MnSe (#225) by DFT (PBE) (remark: not the ground state; without LO-TO splitting) => highest phonon wavenumber at q = 0 (without LO–TO splitting) 162 1/cm
zinc-blende InN, -0.8% biaxial strain in the (001) plane by DFT (PBEsol) (remark: without LO-TO splitting) => highest phonon wavenumber at q = 0 (without LO–TO splitting) 466 1/cm [experimental value: InN (F-43m): highest zone-centre phonon 457 cm⁻¹ (film, Raman scattering)]
MgLi2 (#227) by DFT-LDA (remark: without LO-TO splitting) => highest phonon wavenumber at q = 0 (without LO–TO splitting) 546 1/cm
NiCo2Sn2 (P3m1) by MACE-MPA-0 (machine-learned potential) (remark: without LO-TO splitting) => highest phonon wavenumber at q = 0 (without LO–TO splitting) 258 1/cm
Ba2SnZrO6 (#123) by PBEsol+U (remark: without LO-TO splitting) => highest phonon wavenumber at q = 0 (without LO–TO splitting) 712 1/cm
wurtzite MgTe by MACE-MPA-0 (machine-learned potential) (remark: without LO-TO splitting) => highest phonon wavenumber at q = 0 (without LO–TO splitting) 241 1/cm
HfNBr, 2D sheet, +2% biaxial strain in its plane by PET-OMat-S+D3(BJ) (machine-learned potential) (remark: without LO-TO splitting) => highest phonon wavenumber at q = 0 (without LO–TO splitting) 627 1/cm
MoP (#109), on the lattice of TaP by DFT (PBEsol) (remark: without LO-TO splitting) => highest phonon wavenumber at q = 0 (without LO–TO splitting) 397 1/cm [experimental value: unstrained MoP (P-6m2): highest zone-centre phonon 409 cm⁻¹ (single crystal, Raman at room temperature)]
ordered Cd0.5Hg0.5Te (#156), at 1 GPa by Stillinger-Weber (force field) (remark: without LO-TO splitting) => highest phonon wavenumber at q = 0 (without LO–TO splitting) 202 1/cm
ordered Hf0.25Zr0.75S2 (#115) by r2SCAN+D3(BJ) (remark: without LO-TO splitting) => highest phonon wavenumber at q = 0 (without LO–TO splitting) 388 1/cm
InS, 2D sheet by PET-OMat-S (machine-learned potential) (remark: without LO-TO splitting) => highest phonon wavenumber at q = 0 (without LO–TO splitting) 274 1/cm
cubic CsPbBr3 (Pm-3m), +3% biaxial strain in the (111) plane, other dimensions held by PET-OMat-S (machine-learned potential) (remark: without LO-TO splitting) => highest phonon wavenumber at q = 0 (without LO–TO splitting) 52 1/cm
ZnSiN2 (#187) by PBE+D3(BJ) (remark: without LO-TO splitting) => highest phonon wavenumber at q = 0 (without LO–TO splitting) 719 1/cm
K3Au3Sb2 (#166) by DFT (PBE) (remark: without LO-TO splitting) => highest phonon wavenumber at q = 0 (without LO–TO splitting) 180 1/cm
ordered Sc0.5Al0.5N (#187) by DFT (PBE) (remark: doubtful; without LO-TO splitting) => highest phonon wavenumber at q = 0 (without LO–TO splitting) 650 1/cm
AuCu3-type ThSn3, -1% biaxial strain in the (001) plane by DFT (PBEsol) (remark: without LO-TO splitting) => highest phonon wavenumber at q = 0 (without LO–TO splitting) 145 1/cm
Ru2PdIrSi2 (#187) by MACE-MPA-0 (machine-learned potential) (remark: without LO-TO splitting) => highest phonon wavenumber at q = 0 (without LO–TO splitting) 354 1/cm
cubic BaZrO3 (#221) by r2SCAN meta-GGA (remark: without LO-TO splitting) => highest phonon wavenumber at q = 0 (without LO–TO splitting) 495 1/cm [experimental value: highest zone-centre phonon 516 cm⁻¹ (cubic perovskite, single crystal, infrared reflectivity with Kramers-Kronig analysis)]
half-Heusler HfPtGe (F-43m) by DFT (PBE) (remark: without LO-TO splitting) => highest phonon wavenumber at q = 0 (without LO–TO splitting) 177 1/cm
ordered GaTe0.5Se0.5, 2D sheet, +4.5% uniaxial strain along a shortest lattice vector, other dimensions held by PET-OMat-S+D3(BJ) (machine-learned potential) (remark: without LO-TO splitting) => highest phonon wavenumber at q = 0 (without LO–TO splitting) 279 1/cm
cubic perovskite CsCdF3 (#221) by SevenNet-0 (machine-learned potential) (remark: without LO-TO splitting) => highest phonon wavenumber at q = 0 (without LO–TO splitting) 325 1/cm
CdHgS2 (Pmn21) by MACE-MPA-0+D3(BJ) (machine-learned potential) (remark: without LO-TO splitting) => highest phonon wavenumber at q = 0 (without LO–TO splitting) 274 1/cm
Tl2MnCoCl6 (#164) by PET-OMat-S (machine-learned potential) (remark: without LO-TO splitting) => highest phonon wavenumber at q = 0 (without LO–TO splitting) 260 1/cm
wurtzite CdTe by DFT (PBE) (remark: without LO-TO splitting) => highest phonon wavenumber at q = 0 (without LO–TO splitting) 135 1/cm [experimental value: CdTe (F-43m): highest zone-centre phonon 141 cm⁻¹ (Raman scattering)]